First-principles data

| Compound | Symmetry | Functional | Result | expt. |
|---|---|---|---|---|
| Co3Ga2Al | P4/mmm | r2SCAN meta-GGA | largest sphere-integrated spin magnetic moment 0.72 μ_B | - |
| Ti4Cr2In5 | P2/m | r2SCAN meta-GGA | largest sphere-integrated spin magnetic moment 2.58 μ_B | - |
| Ba$_2$AlMoO$_6$ | C2/m, monoclinic | r2SCAN+U | largest sphere-integrated spin magnetic moment 0.56 μ_B | - |
| CaFe$_3$Si$_4$O$_{12}$ | C2, monoclinic | r2SCAN+U | largest sphere-integrated spin magnetic moment 3.51 μ_B | - |
| La$_3$Co$_4$Al$_4$ | I$\bar{4}$3m, cubic | r2SCAN meta-GGA | largest sphere-integrated spin magnetic moment 1.13 μ_B; E(best non-AM order) − E(best AM order) -7.2 meV per magnetic atom | - |
| Ta3Mo2Fe | P4/mmm | r2SCAN meta-GGA | largest sphere-integrated spin magnetic moment 1.83 μ_B | - |
| MAB phase manganese aluminium boride | Cmmm, orthorhombic | r2SCAN meta-GGA | largest sphere-integrated spin magnetic moment 2.39 μ_B | ordered moment 0.71 μB (for Mn, 1.6 K, neutron powder diffraction) |
| manganese(II) bisulfate | P2$_1$/c, monoclinic | r2SCAN+U | largest sphere-integrated spin magnetic moment 4.29 μ_B; avg. spin splitting (VBM − 1 eV to VBM) 0.005 eV; average spin splitting in the lowest 1 eV of unoccupied states 0.009 eV | - |
| TiMnPt$_6$ | P6$_3$/mmc, hexagonal | r2SCAN meta-GGA | largest sphere-integrated spin magnetic moment 4.16 μ_B | - |
| Nb2Mn3Ir | P63/mmc | r2SCAN meta-GGA | largest sphere-integrated spin magnetic moment 3.05 μ_B; E(best non-AM order) − E(best AM order) -44 meV per magnetic atom | - |
| Zr$_4$CoRh$_3$ | Pm, monoclinic | r2SCAN meta-GGA | largest sphere-integrated spin magnetic moment 0.83 μ_B | - |
| ScTi$_2$Cu$_6$ | R$\bar{3}$m, rhombohedral | r2SCAN meta-GGA | largest sphere-integrated spin magnetic moment 0.46 μ_B | - |
| ZnMnIn2F6 | Fm-3m | r2SCAN+U | largest sphere-integrated spin magnetic moment 4.28 μ_B | - |
| Rb4MnSbCl12 | P4/mmm | r2SCAN+U+rVV10 | largest sphere-integrated spin magnetic moment 3.76 μ_B | - |
| NbFe$_5$Al$_4$ | P4/mmm, tetragonal | r2SCAN meta-GGA | largest sphere-integrated spin magnetic moment 2.19 μ_B | - |
| Mg$_2$CoPd$_9$ | P4/mmm, tetragonal | r2SCAN meta-GGA | largest sphere-integrated spin magnetic moment 2.38 μ_B | - |